Calculated properties

Calculations on rhombohedral TlSbO3 (R-3) with B3LYP yield a computed smallest direct gap of 3.827 eV.

Calculations on rutile (TiO2) ((001)-plane biaxial strain: +2.4%, cell clamped out of plane) with GGA-PBE yield an energy relative to the unstrained cell of 14.74 meV/atom and a mean in-plane stress, positive in tension of 8.674 GPa.

Calculations on rhombohedral In3Al2P5 (R3m) ((0001)-plane biaxial strain: -1.2%) with MACE-MPA-0 (machine-learned potential) yield a volume of 23.7 Å³ per atom.

Calculations on CdHg2STe2 (P3m1) with DFT-LDA yield a bulk modulus of 50 GPa.

Calculations on trigonal KMgLuH6 (P3m1) with GGA-PBEsol yield a formation energy of -0.24 eV per atom.

Calculations on orthorhombic ZrTi2Cd2Sn2 (Fmmm) with GGA-PBE yield a density of states within about 0.2 eV of the Fermi level of 0.801 states/eV per atom.

With rSCAN, we obtain for Ga2ScInN4 (P2/m) a volume of 10.7 Å³ per atom.

With DFT-LDA, we obtain for an atomically thin sheet of InI (-0.5% in-plane uniaxial strain perpendicular to the shortest lattice vector) an electron effective mass of 0.20 electron masses.

Calculations on tetragonal Pb2CGe (P-4m2) with GGA-PBE yield a density of 7.944 g/cm³, a mean distance to the nearest neighbour of 2.494 Å, a lattice constant a of 4.049 Å, a lattice constant c of 6.363 Å and a mean distance from the Pb site to its 2 nearest neighbours of 2.404 Å.

With GGA-PBEsol, we obtain for monoclinic InGa5N4As2 (Cm) (+3% [010] uniaxial strain) an energy relative to the unstrained cell of 6.757 meV/atom and a uniaxial stress, positive in tension of 4.854 GPa.

With GGA-PBE, we obtain for orthorhombic Zr3Nb2WN6 (Cmmm) a density of states within about 0.4 eV of the Fermi level of 0.455 states/eV per atom.

Calculations on orthorhombic Sc2InN3 (Immm) with WC yield a computed smallest direct gap of 1.607 eV.

Calculations on L12 PtFe3 (Pm-3m) with GGA-PBE yield a volume of 13.0 Å³ per atom. As measured, PtFe3 (Pm-3m) has a volume of 14.49 Å³/atom (diffraction).

With MACE-MPA-0 (machine-learned potential), we obtain for TaVO5 (P2/m) a volume of 13.3 Å³ per atom. Measurements on TaVO5 (Pnma) find a volume of 16.19 Å³/atom (diffraction).

With PET-MAD-S 1.6 (machine-learned potential), we obtain for cubic SnSe2O6 (Pa-3) (-1.5% [001] uniaxial strain) an energy relative to the unstrained cell of 0.284 meV/atom and a uniaxial stress, positive in tension of -0.415 GPa.

With GGA-PBE, we obtain for cubic Na2LiInF6 (Fm-3m) a computed band gap of 4.73 eV.